Computed values

| compound | space group | case | theory | K0 [GPa] | experimental value |
|---|---|---|---|---|---|
| B2 ScAg | Pm-3m | - | PBEsol | 92 | - |
| B1 AgBr | - | - | PBEsol | 52 | bulk modulus = 37.77 GPa (isothermal) |
| B2 LuZn | Pm-3m, #221 | - | PBEsol | 75 | - |
| berndtite (S2Sn) | P-3m1, #164 | - | PBE+D3(BJ) | 36 | bulk modulus = 27.9 GPa |
| zinc blende AlN | - | - | LDA | 211 | AlN (wurtzite, P63mc): bulk modulus = 209 GPa (ultrasonics) |
| cubic Cu2InTi | Fm-3m, #225 | cell parameters taken from TiCu2Al | PET-OMAD-S (machine-learned potential) | 201 | - |
| tetragonal AlCuHf2 | P4/mmm, #123 | - | PET-OMat-S (machine-learned potential) | 116 | - |
| RuCu | P-6m2 | - | PET-OMAD-S (machine-learned potential) | 226 | - |
| trigonal BeCdSSe | P3m1, #156 | - | PBEsol | 66 | - |
| rhombohedral Si2TaTi | R-3m, #166 | - | PBEsol | 144 | - |
| zinc blende BeSe | - | - | PBEsol | 80 | bulk modulus = 92 GPa (zincblende) |
| rhombohedral Cu2InO4Sc | R-3m, #166 | - | PBEsol | 141 | - |
| L12 PdPt3 | - | - | SevenNet-l3i5 (machine-learned potential) | 223 | - |
| trigonal Mg3P2 | P-3m1, #164 | - | PBEsol | 64 | - |
| Cu | Fm-3m | - | SevenNet-l3i5 (machine-learned potential) | 155 | bulk modulus = 140 GPa (fcc) |
| hexagonal Cu2La | P6/mmm, #191 | cell parameters taken from LaGa2 | LDA | 43 | - |
| zinc-blende AlP | F-43m | +1% biaxial strain in the (001) plane | PBEsol | 84 | unstrained AlP (F-43m): bulk modulus = 95 GPa |
| trigonal BeCdTe3Zn | P3m1, #156 | - | PBE | 43 | - |
| rock salt BrLi | - | - | PBE | 26 | bulk modulus = 23.5 GPa (ultrasonic) |
| cubic Li2O | Fm-3m, #225 | - | PBE | 79 | bulk modulus = 75 GPa (antifluorite (alpha), powder XRD under pressure) |
| tetragonal Ag2AlTi | P4mm, #99 | - | PET-OMAD-S (machine-learned potential) | 112 | - |
| YCo2Si2 | I4/mmm | - | PET-OMAD-S (machine-learned potential) | 149 | - |
| rhombohedral LiSe2Y | R-3m, #166 | - | PBEsol | 46 | - |
| cubic Al3Au2Ga | Pn-3m, #224 | - | PBEsol | 111 | - |